First-principles data

Crystal & Space group & System & Method & Remark & Highest zone-center phonon frequency [cm⁻¹] & observed \\
\hline
In3GaPSb3 & Pmm2 & - & PBEsol & without LO-TO splitting & 278 & - \\
zinc-blende GaP & F-43m & +1% uniaxial strain along [110] & GFN1-xTB (tight binding) & without LO-TO splitting & 301 & unstrained GaP (zincblende, F-43m): highest zone-centre phonon 365 cm⁻¹ (quoted experimental phonon frequency) \\